DFT results

EAM (force field) gives Fe$_2$PtPd (Pmmm) a mean atomic volume of 13.0 Å3/atom.
PBEsol predicts that InAl$_2$C (R$\bar{3}$m) has a mean atomic volume of 15.8 Å3/atom.
r²SCAN predicts that Cu$_5$Au$_5$Sn$_2$ (P2) (P = 7.5 GPa) has a mean atomic volume of 15.1 Å3/atom.
HSE06 predicts that TaCo$_3$ (P6$_3$/mmc) has a mean atomic volume of 11.5 Å3/atom. Experimentally, TaCo3 (Pm-3m) has a volume of 12.36 Å³/atom (diffraction).
rVV10 gives W$_3$VS$_6$Se$_2$ (P3m1) (P = 2 GPa) a mean atomic volume of 18.4 Å3/atom.
PBEsol gives Ba$_2$ZrGeO$_6$ (P4/mmm) a mean atomic volume of 13.2 Å3/atom.
r2SCAN+D3(BJ) predicts that 1T-TiTe$_2$ (P$\bar{3}$m1) (-0.5% [11$\bar{2}$0] uniaxial strain) has a mean atomic volume of 26.9 Å3/atom. Experimentally, unstrained TiTe2 (P-3m1) has a volume of 26.76 Å³/atom (diffraction).
HSE06 gives Zr2Nb4TaMoGe4 (#107) a mean atomic volume of 17.4 Å3/atom.
PET-OMat-S (machine-learned potential) gives VCrMnGe (F-43m) (-2.4% uniaxial strain along [110]) a mean atomic volume of 12.4 Å3/atom.
PBEsol gives PbMgSSe (R$\bar{3}$m) a mean atomic volume of 22.9 Å3/atom.
HSE06+D3 gives C$_{14}$H$_{24}$Si$_2$ (C2/m) (remark: doubtful: two programs disagree under rVV10) a mean atomic volume of 9.8 Å3/atom. As measured, it has a volume of 10.27 Å³/atom (173 K, diffraction).
rVV10 gives C$_3$FBrTe$_3$ (P2$_1$/c) (P = 4 GPa) a mean atomic volume of 20.9 Å3/atom.
PET-MAD-S 1.6 (machine-learned potential) predicts that PbSi2Ge3 (C222) has a mean atomic volume of 24.5 Å3/atom.
HISS predicts that Ca$_2$CoPt$_3$ (C2/m) has a mean atomic volume of 18.3 Å3/atom.
PBEsol gives Au$_7$AgPdSn$_3$ (Imm2) a mean atomic volume of 18.1 Å3/atom.
MACE-MPA-0 (machine-learned potential) gives Cs$_2$PdNiH$_6$ (P$\bar{3}$m1) a mean atomic volume of 16.2 Å3/atom.